compound	space group	system	method	remark	result	lab value
Pt2SnSi	Pmn2_1	-	PET-MAD-S 1.6 (machine-learned potential)	-	formation energy -0.60 eV/atom	-
(110) NbAs2 surface	I4/mmm	slab thickness = 12.0 Å	r2SCAN	doubtful: it includes the strain energy of another functional's geometry	surface energy 0.71 J/m2	-
MnFe2	P-3m1	(0001) surface, 9.7 Å film	PBE	doubtful	magnetic moment 1.34 μB/atom	-
Ga4SbAs3	P3m1	point defect In_Ga (site 3 of 4), sublattice concentration 1/16	PBEsol	-	lattice constant a 4.110 Å; lattice constant c 13.52 Å; mean distance from the doped site to its 4 nearest neighbours 2.646 Å; change in volume per atom 1.292 %	-
ferroelectric orthorhombic ZrO2	-	-	PBEsol	-	volume 11.2 Å³/atom	volume = 11.28 Å³/atom (diffraction)
Ga2TeSe	P3m1	2D form, 1 layer thick	LDA	doubtful: it includes the strain energy of another functional's geometry	formation energy -0.37 eV/atom	-
HfTiS3Se	P3m1	-	PBE+D3(BJ)	-	lattice constant a 3.519 Å; lattice constant c 11.44 Å	-
Ge4Se3Te	-	point defect Al_Ge (next to 2 Se and 1 Te) in a sheet, sublattice concentration 1/16	PBEsol	doubtful	work function 3.91 eV	-
Be4TeO7	F-43m	point defect V_O^0 (4-fold site), periodic cell with 48 atoms	PBE	-	mean outward shift of the defect site's first shell of neighbours -0.029 Å; largest shift of a host atom 0.029 Å	-
NaTaN2	R-3m	point defect V_Na^0, periodic cell with 28 atoms	r2SCAN	-	mean outward shift of the defect site's first shell of neighbours 0.027 Å; largest shift of a host atom 0.067 Å	-
(110) FeCoO2 surface	P4/mmm	slab thickness = 6.3 Å	PBEsol	not the ground state	magnetic moment 1.72 μB/atom	-
HgZnSSe	R3m	-	PBEsol	-	shear modulus (Hill average) 20.88 GPa; Young's modulus (Hill average) 56.37 GPa; elastic constant C11 93.74 GPa; elastic constant C12 47.10 GPa; elastic constant C13 43.70 GPa	-
(10-10) Pb3SeTe2 surface	P-3m1	slab thickness = 11.6 Å	PBEsol	-	ionization potential 4.55 eV	-
PdNiSi2	P2_1/m	point defect As_Si (6-fold site), sublattice concentration 1/16	r2SCAN	-	density of states within about 0.4 eV of the Fermi level 0.320 states/eV per atom	-
rhombohedral Bi2Se3	R-3m	sheet, 3 layers	LDA	-	ionization potential 5.54 eV	-
TiPtSi2	Pm	point defect Au_Pt (site 2 of 4), sublattice concentration 1/8	r2SCAN	-	density of states within about 0.4 eV of the Fermi level 0.499 states/eV per atom	-
CSi5	P3m1	-	PBEsol	-	density of states within about 0.4 eV of the Fermi level 0.137 states/eV per atom	-
VO2	-	(100) film, about 11 Å thick	PBE	-	density of states within about 0.2 eV of the Fermi level 0.651 states/eV per atom	-
(11-20) Al2PAs surface	P3m1	slab thickness = 11.9 Å	HSE06	-	theoretical band gap 2.32 eV	-
sulvanite-type Cu3TaSe4	P-43m	neutral Ta vacancy, 32-atom cell	TPSS	-	theoretical widest gap near the Fermi level 1.141 eV; theoretical gap between filled and empty levels 0.000 eV	undoped Cu3TaSe4 (P-43m): band gap = 2.43 eV (powder, optical absorption)
W6Re	P-1	point defect Mo_Re, sublattice concentration 1/4	LDA	doubtful: it includes the strain energy of another functional's geometry	substitution energy -0.29 eV	-
Re4S5Se3	Pm	-	PET-OMat-S (machine-learned potential)	doubtful: it includes the strain energy of another functional's geometry	formation energy -0.27 eV/atom	-
(010) Si2GeN4 surface	P2_1/m	slab thickness = 4.4 Å	LDA	-	mean distance to the nearest neighbour 1.690 Å; distance between the film's outermost nuclei 3.627 Å; shortest distance between two atoms 1.608 Å	-
Ga2SeS	P3m1	point defect V_Se^0 (site 1 of 2), supercell size: 32 atoms, reference: pure elements	r²SCAN+D3(BJ)	doubtful: it includes the strain energy of another functional's geometry	formation energy 3.15 eV	-